DFT results

According to SCAN, trigonal Mg6 Pt1 Rh2 in P-3m1, No. 164 has a density of states within about 0.2 eV of the Fermi energy of 0.270 states/eV per atom.

At the DFT-r2SCAN level, tetragonal Ge2 Hf3 in P4/mbm, No. 127 (under biaxial strain of -3.6% in the (001) plane) shows an atomic volume of 17.9 A^3/atom.

At the r2SCAN+SOC level, monoclinic As3 Mo2 in C2/m, No. 12 (under biaxial strain of +1.6% in the (001) plane) shows a computed electronic band gap of 0.00 eV.

At the r2SCAN+rVV10 level, monoclinic Ge1 Pd1 S2 Te1 in C2/m, No. 12 shows a formation enthalpy of -0.37 eV/atom.

According to r2SCAN-L, tetragonal B1 Pt1 in I4/mmm, No. 139 has a density of states within about 0.2 eV of the Fermi energy of 0.102 states/eV per atom.

According to DFT-HSE06, orthorhombic Ca2 Cd1 P1 Sb1 in Cmc21, No. 36 (+1% axial strain in the [100] direction) has a computed Eg^dir of 1.427 eV.

At the DFT-r2SCAN level, orthorhombic Co3 Fe1 Ni4 in Immm, No. 71 shows a magnetic moment per atom of 1.38 μB per atom.

At the HSE06+BSE level, AlB3N4 in Amm2 shows a binding energy of the first direct exciton of 0.409 eV and a 589 nm refractive index with excitonic contributions included of 2.128.

According to DFT-HSE06, Hf3ZnO in Cmcm has a formation enthalpy of -1.14 eV/atom.

At the MS-B86bl level, monoclinic As1 Bi1 Mg6 Pd8 in P2/m, No. 10 shows a density of states within about 0.4 eV of the Fermi energy of 0.336 states/eV per atom.

According to DFT-PBEsol, SrIrRhO6 in P-31m has a magnetic moment per atom of 0.08 μB per atom.

At the DFT (LDA) level, cubic Ca6 In2 O1 in Fm-3m, No. 225 (under biaxial strain of +1% in the (110) plane) shows a density of states within about 0.2 eV of the Fermi energy of 1.083 states/eV per atom.

At the DFT-HSE06 level, VPtGa in Cmcm shows a density of states within about 0.4 eV of the Fermi energy of 0.285 states/eV per atom and a maximum site-projected spin moment of 2.241 μB.

At the DFT-PBEsol level, monoclinic Bi1 O2 in C2/c, No. 15 shows a formation enthalpy of -1.10 eV/atom.

At the DFT-PBEsol level, orthorhombic C2 Si1 Zr1 in Pmm2, No. 25 shows an atomic volume of 12.4 A^3/atom.

According to MS1, InGa2BP4 in R3m has a formation enthalpy of -0.14 eV/atom.

According to PBEsol+DMFT, orthorhombic Co6 Fe5 Mn1 in Cmmm, No. 65 has a maximum dynamically screened moment of a d shell in the paramagnetic state of 1.520 μB, a largest instantaneous d-shell magnetic moment of 2.371 μB and an effective mass enhancement of 2.629.

According to SevenNet-0 (machine-learned potential), La2ScNi9 in R-3m has a compression modulus of 127 GPa.

According to LAK, monoclinic Ba1 Hf1 O8 Sb2 in C2/m, No. 12 has a computed Eg^dir of 3.302 eV.

According to PET-OMat-S (machine-learned potential), trigonal Bi2 C1 N2 O2 in P-3m1, No. 164 (ε_biax = +2.4% in the (10-10) plane, all other strains zero) has an E_strain of 11.72 meV/atom and an average in-plane normal stress (+ tensile, − compressive) of 4.624 GPa.

At the DFT-PBEsol level, trigonal Ba2 Ga1 In3 O8 in P3, No. 143 shows a computed Eg^dir of 1.624 eV.

According to SevenNet-0 (machine-learned potential), trigonal O1 Sc6 Sn2 in P-3m1, No. 164 has a polycrystalline shear modulus in the Voigt-Reuss-Hill approximation of 11.92 GPa, a VRH Young's modulus of 34.23 GPa, an elastic modulus C11 of 110.3 GPa, an elastic modulus C12 of 89.34 GPa, an elastic modulus C13 of 70.77 GPa and an elastic modulus C33 of 121.4 GPa.

At the MACE-MPA-0 (machine-learned potential) level, tetragonal B1 Co1 in I41/amd, No. 141 shows a formation enthalpy of -0.34 eV/atom.

According to spline MEAM (force field), Mo in Im-3m (-1.5% biaxial strain in the (111) plane) has an atomic volume of 15.7 A^3/atom. Measurements on unstrained Mo (Im-3m) find a volume of 15.57 Å³/atom (diffraction).

According to rVV10, triclinic C44H34N2O6 in P-1, No. 2 (remark: doubtful) has a direction-averaged hole mass mh (harmonic mean) of 2.667 mₑ.

According to rSCAN, MgSnS2 in Pmmm has a density of states within about 0.4 eV of the Fermi energy of 0.052 states/eV per atom.

According to ωB97X, Cu3AgTiTe4 in I222 (-0.8% biaxial strain in the (001) plane) has a computed Eg^dir of 5.765 eV.

At the GFN1-xTB (tight binding) level, 2H-WSe2 shows an atomic volume of 18.9 A^3/atom. Experimentally, it has a volume of 20.26 Å³/atom (diffraction).

According to MS-B86bl, orthorhombic Co1 Mn2 Pd3 Pt2 in Amm2, No. 38 has a density of states within about 0.2 eV of the Fermi energy of 0.548 states/eV per atom, a spin polarization P close to the Fermi level of 3.77 % and a maximum site-projected spin moment of 3.895 μB.

According to DFT-PBEsol, monoclinic Cr2 Nb2 Ti3 in C2/m, No. 12 has a density of states within about 0.2 eV of the Fermi energy of 1.330 states/eV per atom, a polycrystalline shear modulus in the Voigt-Reuss-Hill approximation of 25.21 GPa, a VRH Young's modulus of 71.93 GPa, a ν_VRH of 0.427, a polycrystalline longitudinal sound velocity of 5.379 km/s and a polycrystalline shear wave velocity of 1.923 km/s.

At the DFT-PBEsol level, cubic Mg3 O1 Si1 in Pm-3m, No. 221 shows a formation enthalpy of -1.07 eV/atom.

According to r2SCAN+D3(BJ), C5H10N10O2 in P-1 (at 1 GPa) has a computed Eg^dir of 3.518 eV.